## Na2AgAuS2 (space group C2/c)
HSE results
theoretical energy band gap: 3.08 eV

## MnO(OH) (space group P1)
r2SCAN+U results
mass per unit volume: 4.29 g/cm^3
energy relative to competing phases: 35 meV atom⁻¹
measured: MnO(OH) (manganite, P21/c): density = 4.33 g/cm³ (given as specific gravity)

## Sr3LaN6 (space group R3c, #161)
r²SCAN results
V/N: 15.5 Å³/atom

## Sc2CoNiGa2 (space group Pmc21, #26)
GGA-PBE results
G: 40.3 GPa
modulus of elasticity in tension: 108 GPa

## Rb2Li2PtSe3 (space group Immm, #71)
vdW-DF-cx results
formation energy from the elements: -0.92 eV atom⁻¹

## W3Mo2Se6Cl6 (space group P31m, #157), transition: Néel
r2SCAN+rVV10 fit to orders results
Weiss temperature θ from a fit to spin-configuration energies: -1424 K
width of the magnon spectrum from mapping the energies of magnetic orders onto a spin model: 232 meV
spin-wave velocity (total-energy mapping): 84.6 km/s

## Lu2HgF8 (space group Cmcm, #63)
HSE results
formation energy from the elements: -3.44 eV atom⁻¹

## L21 Cu2ZrAl
r²SCAN results
formation energy from the elements: -0.40 eV atom⁻¹

## CsFeO2 (space group I-42d, #122)
r2SCAN linear response, Monte Carlo results
Néel temperature from linear-response theory: 1116 K

## manganese tetraboride (MnB4) (space group P21/c, #14)
GGA-PBE results
incompressibility: 275 GPa
measured: bulk modulus = 254 GPa (monoclinic, Peierls-distorted, synchrotron powder X-ray diffraction in diamond anvil cell)

## CoRhGe2 (space group P21/m, #11)
r²SCAN results
theoretical energy band gap: 0.00 eV

## ordered Cs0.5K0.25Li0.25Br (space group P42/mcm, #132)
r2SCAN+rVV10 results
mass per unit volume: 3.55 g/cm^3
energy relative to competing phases: 82 meV atom⁻¹
cohesive energy: 3.13 eV atom⁻¹